Computed values

According to MACE-MPA-0 (machine-learned potential), chalcopyrite zinc tin diarsenide (I-42d) (remark: without LO-TO splitting) has a maximum zone-center phonon frequency (no LO-TO splitting) of 231 1/cm.
According to HISS, Sb4Ta (C2/c) has a mean density of states in a window of roughly ±0.2 eV centred on EF of 0.339 states/eV per atom.
At the r2SCAN level, GaGeIO6 (P312) shows a formation energy per atom of -0.91 eV per atom.
At the HISS level, Co2FeHf3Pt6 (C2/m) (remark: doubtful) shows a cell volume per atom of 15.5 Å^3/atom.
At the r2SCAN level, Pt2Si2Zn (C2/m) (remark: without LO-TO splitting) shows a maximum zone-center phonon frequency (no LO-TO splitting) of 434 1/cm.
At the LDA level, Ca3SSe2 (Immm) shows a cell volume per atom of 23.3 Å^3/atom.
At the r2SCAN level, ScInN2 (Pmmn) (remark: doubtful) shows a conduction-band effective mass of 0.75 m₀.
According to PBEsol+DMFT, LiMnSb (P4/nmm) (remark: not the ground state) has a highest long-lived on-site d-electron moment in the paramagnetic (PM) phase of 3.798 μ_B and a largest instantaneous d-shell moment m_inst of 3.902 μ_B.
At the rSCAN level, HfRuIrGa (F-43m) shows a cell volume per atom of 15.3 Å^3/atom.
At the PBEsol level, InAlS2 (C2/c) shows a crystal density of 3.668 g/cm^3, an average nearest-neighbor distance of 2.431 Å, a cell length a of 9.815 Å, a lattice parameter b of 8.057 Å, a lattice parameter c of 5.886 Å and a ∠(a, c) of the conventional cell of 126.8 deg.
At the PET-OMat-S (machine-learned potential) level, AuIrPtZr (Pmmm) shows a cell volume per atom of 16.8 Å^3/atom.
At the rigid-ion Morse (force field) level, MgO4Zn3 (P-4m2) (+3% equibiaxial strain in (001)) shows a strain energy of 3.958 meV per atom and a mean in-plane stress σ∥ (positive = tensile) of 1.620 GPa.
At the PBEsol level, Ca2MgSi3 (R-3m) shows a compression modulus of 61 GPa.
According to HSE06, Sb3Se2 (R-3m) has a cell volume per atom of 27.8 Å^3/atom.
According to r2SCAN, Al2Ga3Sb6Tl (P3m1) has a crystal density of 5.461 g/cm^3, an average nearest-neighbor distance of 2.686 Å, a cell length a of 4.392 Å, a lattice parameter c of 21.81 Å and an average of the 4 shortest interatomic distances from the Sb site of 2.704 Å.
At the PET-OMAD-S (machine-learned potential) level, chalcopyrite ZnGeAs2 (I-42d) shows a lattice thermal conductivity (κxx + κyy + κzz)/3 at 300 K of 16.34 W m⁻¹ K⁻¹, a lattice thermal conductivity perpendicular to the c axis at 300 K of 16.36 W m⁻¹ K⁻¹, a c-axis component of the lattice thermal conductivity tensor at 300 K of 16.29 W m⁻¹ K⁻¹ and an average κL at 300 K (isotopically pure) of 16.79 W m⁻¹ K⁻¹. As measured, it has a thermal conductivity of 11 W/(m K) (300 K) and a thermal conductivity of 0.11 W/(cm K), or 11 W/(m K) (300 K).
At the HSE06 level, Hf2RuTi2 (R-3m) shows a formation energy per atom of -0.45 eV per atom.
According to r²SCAN+SOC, NbSSe3Sn (P3m1) has a mean density of states in a window of roughly ±0.2 eV centred on EF of 0.415 states/eV per atom.
At the r2SCAN level, AuCu2S4Sb (I-42m) (uniaxial strain ε = +1% along [001]) shows a cell length a of 5.505 Å, a lattice parameter c of 10.92 Å, a crystal density of 5.760 g/cm^3, an average nearest-neighbor distance of 2.338 Å, a shortest Au–X distance (X in the first shell) of 2.495 Å and a longest Au–X distance (X = first-shell neighbor) of 2.495 Å.
According to r²SCAN+rVV10, TaWSe3Te (P3m1) (+3% biaxial strain in the (0001) plane, other dimensions held) has a mean density of states in a window of roughly ±0.2 eV centred on EF of 0.463 states/eV per atom, a strain energy of 25.02 meV per atom and a mean in-plane stress σ∥ (positive = tensile) of 5.643 GPa.
According to PBEsol, Cu2GeS2Se (Imm2) (remark: without LO-TO splitting) has a maximum zone-center phonon frequency (no LO-TO splitting) of 376 1/cm.
At the r2SCAN level, CsTeTl (P3m1) shows a static dielectric constant κ of 10.6.
According to r2SCAN, Cu4Ni (C2/m) has an average of the 12 shortest interatomic distances from the Ni site of 2.507 Å.
According to PBEsol0, Ag2AlBS4 (I-4) has a calculated energy band gap of 3.83 eV.